Computed values

Q: What does PBEsol+D3(BJ) give for Cd4Mg2S3Se3 (P3m1) (+1% (0001) biaxial strain)?
A: The calculated smallest direct gap is 1.012 eV.

Q: What does MACE-MPA-0+D3(BJ) (machine-learned potential) give for Ga2AuAgSe4 (P2/m)?
A: The cell volume per atom is 28.6 Å^3/atom.

Task: estimate the r2SCAN+rVV10+SOC result for VAl (P21/m).
Answer: cell volume per atom 14.0 Å^3/atom

Q: What does LDA give for ZnCs2Cl2Br2 (I4/mmm)?
A: The E_f is -1.77 eV atom⁻¹.

Q: What does HLE17 give for LaIBr2 (Cmc21) (+1% strain applied along the [100] axis) (remark: doubtful)?
A: The calculated smallest direct gap is 1.221 eV.

Q: What does r2SCAN give for AgNi3 (Pmm2)?
A: The total magnetic moment per atom is 0.52 μB per atom.

Q: What does PET-OMat-S (machine-learned potential) give for SnHf5Se12 (F222)?
A: The bulk modulus B is 41 GPa.

Task: estimate the r2SCAN result for SnCa2F8 (C2/m).
Answer: calculated smallest direct gap 5.703 eV

Task: estimate the MACE-MPA-0 (machine-learned potential) result for ordered In0.8Al0.2N (R3m).
Answer: elastic stiffness coefficient c44 44.31 GPa, Poisson's ratio (Voigt–Reuss–Hill average) 0.318, theoretical Vickers hardness (Hv, empirical model) 7.812 GPa, longitudinal sound speed in the polycrystalline material 5.604 km/s, polycrystalline transverse sound velocity 2.897 km/s and Debye temperature from elastic wave velocities 391.6 K

Q: What does PBEsol give for MoBr3 (molybdenum(III) bromide) (R-3c) (remark: not the ground state; doubtful: two programs disagree under PBEsol)?
A: The E_f is -0.54 eV atom⁻¹.
Measurements on MoBr3 (phase not stated) find a formation enthalpy of -284 kJ/mol, or -0.736 eV/atom (298 K).

Task: estimate the HSE06 result for WB4 (P63/mmc).
Answer: cell volume per atom 8.2 Å^3/atom

Q: What does r2SCAN+rVV10 give for Ni8Pd (I4/mmm)?
A: The average DOS within approximately ±0.2 eV of the Fermi level is 1.230 states/eV per atom, the DOS spin polarization near EF is -77.27 % and the maximum local spin moment is 0.832 Bohr magnetons.

Task: estimate the r2SCAN result for SrFeIrP2 (I-4m2).
Answer: average DOS within approximately ±0.2 eV of the Fermi level 0.373 states/eV per atom

Q: What does r2SCAN give for CdPb4SSe4 (I-4m2) (remark: without LO-TO splitting)?
A: The highest-frequency Γ mode without LO–TO splitting is 223 cm^-1.

Q: What does r2SCAN+rVV10 give for RhTa5 (P4/mmm)?
A: The calculated E_gap is 0.00 eV.

Task: estimate the r2SCAN result for PdBi2 (I4/mmm) (remark: without LO-TO splitting).
Answer: highest-frequency Γ mode without LO–TO splitting 96 cm^-1

Task: estimate the SOGGA result for NbWO4 (Imm2).
Answer: cell volume per atom 16.4 Å^3/atom

Task: estimate the LDA result for Al2In3PAs4 (R3m).
Answer: cell volume per atom 24.7 Å^3/atom

Q: What does HSE06 give for Si2Al3 (R-3m)?
A: The average DOS within approximately ±0.2 eV of the Fermi level is 0.338 states/eV per atom.

Task: estimate the HSE06 result for Cd2YSbO6 (R3) (same cell size and shape as YCd2BiO6).
Answer: lowest zone-center optical phonon frequency (negative if imaginary) 80.53 cm^-1

Task: estimate the HSE06 result for Al3Ga2P2Sb3 (R3m).
Answer: E_f -0.35 eV atom⁻¹

Task: estimate the vdW-DF-cx result for Al2CuAgSe4 (I-42m).
Answer: cell volume per atom 23.3 Å^3/atom

Q: What does PBEsol give for Zn4Au4Y2CaSr (C2/m) (+2.4% (001) biaxial strain)?
A: The cell volume per atom is 22.1 Å^3/atom.

Task: estimate the r2SCAN result for InHg2AgSeS3 (Cm).
Answer: E_f -0.40 eV atom⁻¹

Task: estimate the r2SCAN result for PbGe2 (I41/amd) (on the lattice of SnGe2).
Answer: calculated E_gap 0.00 eV

Q: What does rev-vdW-DF2 give for AgZn3Ba2 (R-3m)?
A: The E_f is -0.17 eV atom⁻¹.

Q: What does PBEsol give for ZnCdSSe (Pmn21) (remark: doubtful)?
A: The mean clamped-ion dielectric constant is 6.790 and the direction-averaged n(0) is 2.606.

Task: estimate the PET-OMat-S (machine-learned potential) result for In4PNSb2 (Amm2).
Answer: cell volume per atom 28.0 Å^3/atom

Task: estimate the r2SCAN result for Ag2Na4BrCl5 (Cmmm).
Answer: cell volume per atom 22.4 Å^3/atom

Q: What does HISS give for La2FeCoO6 (R-3)?
A: The total magnetic moment per atom is 0.50 μB per atom.

Task: estimate the HSE06 result for MoP (P-6m2) (+1% biaxial strain in the (11-20) plane).
Answer: calculated E_gap 0.00 eV
As measured, unstrained MoP (P-6m2) has a band gap of 0 eV (a metal, no gap).

Q: What does r2SCAN give for ZnSnMg2O4 (Pmm2)?
A: The static dielectric constant is 25.9.